First-principles data

Calculations on a substitutional Cu impurity at the Nb site in NbS (P3m1) (1/18 substitution) with GGA-PBEsol yield a density of states within about 0.4 eV of the Fermi level of 0.545 states/eV per atom.
Calculations on Pb2Sn4S3Se3(10-10) (P-3m1) (thickness t = 3.6 Å) with DFT-LDA yield a computed smallest direct gap of 0.535 eV.
Calculations on W2Co3CuNi2 (C2) with r2SCAN meta-GGA yield a density of 12.78 g/cm³, a mean distance to the nearest neighbour of 2.349 Å, a lattice constant a of 6.230 Å, a lattice constant b of 6.702 Å, a lattice constant c of 4.553 Å and a β of the conventional cell of 97.46 °.
Calculations on Ge2Mg2Se3Te (Cm) with r2SCAN meta-GGA yield a volume of 23.5 Å³ per atom.
Calculations on the (101) surface of Cs2SnBr4I2 (I4/mmm) (12.8 Å film) with HSE06 hybrid DFT yield a computed band gap of 2.18 eV. Measurements on Cs2SnBr4I2 (alloy, Fm-3m) find an optical gap of 1.63 eV (film, UV-vis-NIR absorption edge).
With MGGAC, we obtain for a substitutional Hf impurity at the Ti site (site 3 of 3) in CrTi3TaC5 (R3m) (1/12 substitution) a density of states within about 0.4 eV of the Fermi level of 0.252 states/eV per atom, a spin polarisation near the Fermi level of 39.62 %, a net spin moment of the cell of 9.48 μB and a largest spin moment on one atom of 2.472 μB.
Calculations on the (100) surface of matlockite-type BaFI (P4/nmm) (6.9 Å film) with GGA-PBEsol yield a surface energy of 0.39 J/m².
Calculations on La2RhSe(11-20) (R-3m) (thickness t = 8.2 Å) with AM05 (remark: doubtful: it includes the strain energy of another functional's geometry) yield a surface energy of 0.99 J/m².
Calculations on a substitutional Mn impurity at the Co site (site 5 of 7) in Co7Ni2Cu (P3m1) (x_Mn = 14.3%) with HSE12 (remark: doubtful: the cell isn't fully relaxed) yield a density of states within about 0.4 eV of the Fermi level of 0.285 states/eV per atom, a spin polarisation near the Fermi level of -22.86 %, a net spin moment of the cell of 17.31 μB and a largest spin moment on one atom of 3.978 μB.
With HSEsol, we obtain for Cu substituting for Ni in FeNiAs (P-62m) (1 in 9) (remark: not the ground state) a density of states within about 0.4 eV of the Fermi level of 0.271 states/eV per atom, a spin polarisation near the Fermi level of 15.01 %, a net spin moment of the cell of 27.55 μB and a largest spin moment on one atom of 3.109 μB.
Calculations on TiCoAl4(010) (Amm2) (thickness t = 9.8 Å) with vdW-DF3-opt2 yield a work function of 4.40 eV.
Calculations on Sc3ZnC (Cmcm) with PET-MAD-S 1.6 (machine-learned potential) yield a bulk modulus of 77 GPa.
With r2SCAN meta-GGA, we obtain for ScHfZnIn(110) (P4mm) (thickness t = 8.9 Å) a density of states within about 0.2 eV of the Fermi level of 0.887 states/eV per atom.
With RS-DDH, we obtain for a substitutional Se impurity at the O site (next to 1 Mg and 3 Sn) in Mg3Sn2ZnO6 (Pm) (1/24 substitution) a computed widest gap near the Fermi level of 2.333 eV and a computed gap between filled and empty levels of 2.333 eV.
Calculations on Ti substituting for Zr in Zr4AuAs (P4/mcc) (1 in 16) with r²SCAN+D3(BJ) yield a density of states within about 0.4 eV of the Fermi level of 0.733 states/eV per atom.
With r2SCAN meta-GGA, we obtain for CdZn5O6 (Cm) a lattice constant a of 17.10 Å, a lattice constant b of 3.262 Å and a lattice constant c of 5.686 Å.
Calculations on a sheet of ZrSnS4 (P21/m) (1 layer) with rVV10 yield a cleavage energy of 0.35 J/m².
Calculations on a neutral Zn vacancy in Zr2AuZn (P4/mmm) (32-atom simulation cell, with respect to the elemental phases) with r2SCAN meta-GGA yield a formation energy of 2.05 eV.
Calculations on CoRh2Se3S (R-3m) with GGA-PBEsol yield a bulk modulus of 136 GPa.
Calculations on a neutral Ge vacancy (next to 2 Ge and 2 Sn) in ordered Sn0.25Ge0.75 (Cmcm) (cell size N_atoms = 32) with HSE06 hybrid DFT yield a density of states within about 0.4 eV of the Fermi level of 0.155 states/eV per atom.
Calculations on a neutral Ti-on-V antisite (site 4 of 4) in Ti2V8GeSi5 (P1) (32-atom cell) with r2SCAN meta-GGA yield a density of states within about 0.4 eV of the Fermi level of 0.750 states/eV per atom.
With r2SCAN meta-GGA, we obtain for a neutral Y vacancy (12-fold site) in Y5Zn2Bi (I4/mcm) (32-atom simulation cell, with respect to the elemental phases) a formation energy of 2.10 eV.
With MACE-MPA-0 (machine-learned potential), we obtain for ScZr5Rh6 (Cmmm) a formation energy of -0.81 eV per atom.
Calculations on a neutral Rh vacancy in Mg5RhAg (P4/mmm) (cell size N_atoms = 28) with mBEEF yield a density of states within about 0.4 eV of the Fermi level of 0.415 states/eV per atom.
Calculations on Cd2CuP2O8 (P-1) with TM yield a largest spin moment on one atom of 0.655 μB.
With GGA-PBEsol, we obtain for Sr2Ga2Ge (C2/m) a density of states within about 0.4 eV of the Fermi level of 0.424 states/eV per atom.
With GGA-PBEsol, we obtain for Ba8LaYO10 (P4) a density of states within about 0.4 eV of the Fermi level of 0.211 states/eV per atom and an energy of mixing from Ba4LaO5 and Ba4YO5 in the I4 structure of -0.415 meV/atom.
Calculations on the neutral Ga self-interstitial in Sc4GaAl3N8 (Cm) (32-atom simulation cell, with respect to the elemental phases) with r²SCAN+SOC yield a formation energy of 5.91 eV.
With optB86b-vdW+U, we obtain for Ca5MnP4 (Cm) (remark: not the ground state) a largest spin moment on one atom of 4.440 μB.
With HSEsol, we obtain for the neutral H interstitial in LaRhZn11 (P-1) (cell size N_atoms = 26) a density of states within about 0.4 eV of the Fermi level of 0.271 states/eV per atom.
With GGA-PBEsol, we obtain for Sc3Pt7Si4 (P-1) a density of states within about 0.4 eV of the Fermi level of 0.462 states/eV per atom.
With vdW-DF-cx, we obtain for a neutral O vacancy (next to 2 Mg and 2 Zn) in MgCdZn2O4 (Pmm2) (32-atom simulation cell, with respect to the elemental phases) (remark: doubtful: it includes the strain energy of another functional's geometry) a formation energy of 4.97 eV.